Computed values

ordered Cd0.8Hg0.2Se [P3m1, No. 156], using the Cd4HgS5 cell parameters / GGA-PBE / computed band gap 0.50 eV
ordered In0.5Ga0.5N [P3m1, No. 156] / PBE0 / computed band gap 2.14 eV [measured: In0.5Ga0.5N (alloy, wurtzite, P63mc): band gap 1.75 eV (film, 295 K, optical absorption)]